Ag7PbP3S12 (P21/c, monoclinic) by r2SCAN -> mean atomic volume 21.9 Å^3/atom; vs experiment: volume = 21.37 Å³/atom (293 K, diffraction)
K3Cr2P3S12 (P21/c) by rVV10 (remark: it relaxed far from the starting structure) -> mean atomic volume 25.6 Å^3/atom; vs experiment: volume = 26.15 Å³/atom (diffraction)
BaFeSi4O10 (P4/ncc, tetragonal) by vdW-DF3-opt2 -> mean atomic volume 14.4 Å^3/atom; vs experiment: volume = 14.19 Å³/atom (diffraction)
PbCu2O2 (C2/c, monoclinic) by r2SCAN+rVV10 -> mean atomic volume 14.6 Å^3/atom; vs experiment: volume = 15.08 Å³/atom (diffraction)
Ba3Ta2Se9 (P21/c, monoclinic) by r2SCAN-L -> mean atomic volume 29.2 Å^3/atom; vs experiment: volume = 28.37 Å³/atom (273 K, diffraction)
B2 ZrIr by MACE-MPA-0 (a learned potential that was trained on PBE), at its own relaxed structure and not DFT's -> mean atomic volume 18.3 Å^3/atom; vs experiment: volume = 18.26 Å³/atom (diffraction)
paramelaconite (Cu4O3) by BLYP -> mean atomic volume 12.9 Å^3/atom; vs experiment: volume = 12.09 Å³/atom (diffraction)
Pb4Ga4GeS12 (P-421c, tetragonal) by revPBE -> mean atomic volume 26.8 Å^3/atom; vs experiment: volume = 23.43 Å³/atom (293 K, diffraction)
niningerite (MgS) by PBE+D3 -> mean atomic volume 17.1 Å^3/atom; vs experiment: volume = 17.61 Å³/atom (diffraction)
weissbergite (TlSbS2) (P-1) by PBEsol -> mean atomic volume 25.8 Å^3/atom; vs experiment: volume = 26.66 Å³/atom (diffraction)
Cs2SnP2Se6 (P21/c, monoclinic) by RPBE (remark: it relaxed far from the starting structure) -> mean atomic volume 41.1 Å^3/atom; vs experiment: volume = 32.97 Å³/atom (293 K, diffraction)
NaBa2Cu3S5 (C2/m, monoclinic) by vdW-DF-cx -> mean atomic volume 20.7 Å^3/atom; vs experiment: volume = 21.12 Å³/atom (150 K, diffraction)
Sc5Ge3 (P63/mcm, hexagonal) by optB86b-vdW -> mean atomic volume 19.8 Å^3/atom
SrSeO4 (P21/c) by LDA -> mean atomic volume 13.7 Å^3/atom; vs experiment: volume = 14.52 Å³/atom (diffraction)
D019 LaAl3 by rVV10 -> mean atomic volume 22.5 Å^3/atom
rhombohedral CsGeBr3 by r2SCAN -> mean atomic volume 36.7 Å^3/atom